Computed values

## tetragonal Cu₂AgZn (space group P4mm)
PET-MAD-S 1.6 (machine-learned potential) results
modulus of rigidity (Hill average): 33.04 GPa
VRH Young's modulus: 90.01 GPa
elastic constant C11: 154.8 GPa
elastic constant C12: 78.89 GPa
elastic constant C13: 103.3 GPa
elastic constant C33: 110.1 GPa

## zinc-blende CdS (space group F-43m), +0.8% uniaxial strain along [111]
r2SCAN meta-GGA results
static dielectric constant: 9.1
expt.: unstrained CdS (P63mc): static permittivity 8.9 (300 K)

## orthorhombic zinc silicon diphosphide (space group Pna2₁)
PET-MAD-S 1.6 (machine-learned potential) results
remark: without LO-TO splitting
highest phonon wavenumber at q = 0 (without LO–TO splitting): 481 1/cm
expt.: ZnSiP2 (I-42d): highest zone-centre phonon 494 cm⁻¹ (optical phonon spectroscopy)

## rhombohedral thallium indium selenide (space group R3m)
LAK results
calculated energy gap: 1.06 eV
expt.: TlInSe2 (I4/mcm): band gap 1.18 eV (300 K, optical absorption edge)

## tetragonal platinous sulfide, [100] axis strained by +2%, remaining dimensions unchanged
rVV10 results
remark: doubtful: the gap is so narrow that the bands may be crossed or inverted
calculated Eg^dir: 0.122 eV
expt.: unstrained PtS (P42/mmc): band gap 0.64 eV (thermal gap)

## Ta3VRh4 (space group I4/mmm)
HSE06 hybrid DFT results
E_f: -0.58 eV/atom

## ZnAg6Al (space group P-6m2)
MACE-MPA-0 (machine-learned potential) results
elastic constant C44: 19.42 GPa
ν (Hill average): 0.371
longitudinal wave speed cL in a polycrystal: 3.575 km s⁻¹
polycrystalline transverse sound velocity: 1.620 km s⁻¹
elastic Debye temperature θD: 211.0 K

## cubic CaLaAuCu (space group F4̄3m)
PET-OMAD-S (machine-learned potential) results
modulus of rigidity (Hill average): 21.93 GPa
VRH Young's modulus: 58.48 GPa
elastic constant C11: 83.99 GPa
elastic constant C12: 45.73 GPa
elastic constant C44: 24.02 GPa
ν (Hill average): 0.333

## trigonal ordered YIn₁.₅Ga₁.₅N₄ (space group P3m1)
PET-OMAD-S (machine-learned potential) results
mean atomic volume: 14.5 Å³/atom

## monoclinic Sr₂CaZn₂P₄ (space group C2/m)
MACE-MPA-0 (machine-learned potential) results
polycrystalline transverse sound velocity: 2.915 km s⁻¹
elastic Debye temperature θD: 342.8 K

## orthorhombic stannic sulfide (space group Pbca)
r2SCAN meta-GGA results
calculated energy gap: 0.52 eV
expt.: SnS2 (CdI2 type, P-3m1): band gap 2.22 eV (single crystal, 300 K, indirect, allowed transitions, optical absorption)

## cubic MgPdCuGa (space group F4̄3m)
DFT (PBEsol) results
electronic density of states near the Fermi level (within about 0.2 eV): 0.298 states/eV per atom
mean Fermi speed: 10.90 10⁵ m/s
modulus of rigidity (Hill average): 34.52 GPa
VRH Young's modulus: 94.55 GPa
elastic constant C11: 136.6 GPa
elastic constant C12: 112.7 GPa